Computed values

DFT (PBE) run on NiCo3Si8 in Pm-3m, cubic, +2.4% strain along [001], no Poisson relaxation finished: density of states within about 0.4 eV of the Fermi level = 0.317 states/eV per atom, energy relative to the unstrained cell = 4.653 meV/atom, uniaxial stress, positive in tension = 4.957 GPa
r2SCAN+rVV10 run on Ta3Ru2Rh2Co5 in Pmm2, -3% biaxial strain in the (001) plane finished: density of states within about 0.4 eV of the Fermi level = 0.842 states/eV per atom
DFT (r2SCAN) run on Al12Mo2NbTa in Pmmm, orthorhombic, ε_[100] = -1.2%, uniaxial finished: density of states within about 0.4 eV of the Fermi level = 0.344 states/eV per atom, energy relative to the unstrained cell = 0.914 meV/atom, uniaxial stress, positive in tension = -1.746 GPa
DFT (PBEsol) run on hcp Sc finished: density of states within about 0.4 eV of the Fermi level = 1.699 states/eV per atom, shear modulus (Hill average) = 34.44 GPa, Young's modulus (Hill average) = 86.10 GPa, elastic constant C11 = 107.1 GPa, elastic constant C12 = 38.97 GPa, elastic constant C13 = 29.74 GPa [experiment: shear modulus 29.4 GPa (298 K), Young's modulus 75.2 GPa (298 K), C11 99.3 GPa (hcp, single crystal, 298 K), C12 44.8 GPa (single crystal, 300 K), C13 29.4 GPa (295 K, measured values compiled by Hearmon)]
DFT (PBE) run on Ni3Li3TeO8 in R-3m, rhombohedral finished: density of states within about 0.4 eV of the Fermi level = 0.223 states/eV per atom, spin polarisation near the Fermi level = 82.03 %, largest spin moment on one atom = 1.321 μB
r2SCAN+rVV10 run on ordered PbSi0.5Ge1.5 in P3m1, trigonal finished: density of states within about 0.4 eV of the Fermi level = 0.152 states/eV per atom
DFT-LDA run on RuHfSr2O6 in I4/m, tetragonal finished: density of states within about 0.4 eV of the Fermi level = 0.349 states/eV per atom, spin polarisation near the Fermi level = -41.52 %
DFT (PBEsol) run on Nd2MnO4 in Fmmm (remark: doubtful: the average over energy may be far from the value at the Fermi level itself, and can even change the other way) finished: density of states within about 0.4 eV of the Fermi level = 1.593 states/eV per atom